{"compound": "SrMg₂Bi₂", "space_group": "P3̄m1", "method": "GW (G0W0 from PBE)", "computed lowest direct band-gap energy E_dir [eV]": 0.975}
{"compound": "ScAl3N4", "space_group": "P3m1", "system": "on the lattice of GaAl3N4", "method": "HSE06", "computed lowest direct band-gap energy E_dir [eV]": 4.294}
{"compound": "CaTiO₃", "space_group": "P4mm", "expt.": "CaTiO3 (orthorhombic perovskite, Pnma): smallest direct gap 3.5 eV (Gamma-Gamma, approximate)", "method": "GW (G0W0 from PBE)", "computed lowest direct band-gap energy E_dir [eV]": 4.652}
{"compound": "In₃GaTe₄", "space_group": "I422", "system": "(110) biaxial strain, ε = +1.5%", "method": "r2SCAN", "computed lowest direct band-gap energy E_dir [eV]": 0.495}
{"compound": "InAlP₂", "space_group": "P3m1", "expt.": "Al0.5In0.5P (alloy, F-43m): smallest direct gap 2.69 eV (film, 5 K)", "method": "GW (G0W0 from PBE)", "computed lowest direct band-gap energy E_dir [eV]": 2.162}
{"compound": "WMo₂S₆", "space_group": "Cm", "system": "ε = +1.5% along [010], all other strain components zero", "method": "HSE06@PBE", "computed lowest direct band-gap energy E_dir [eV]": 1.823}
{"compound": "MgO", "space_group": "Fm3̄m", "expt.": "band gap 7.8 eV (magnesia)", "method": "GW (G0W0 from PBEsol)", "computed lowest direct band-gap energy E_dir [eV]": 6.867}
{"compound": "BaSrZr₂O₆", "space_group": "Amm2", "system": "+0.75% uniaxial deformation along [010]", "method": "PBEsol", "computed lowest direct band-gap energy E_dir [eV]": 3.496}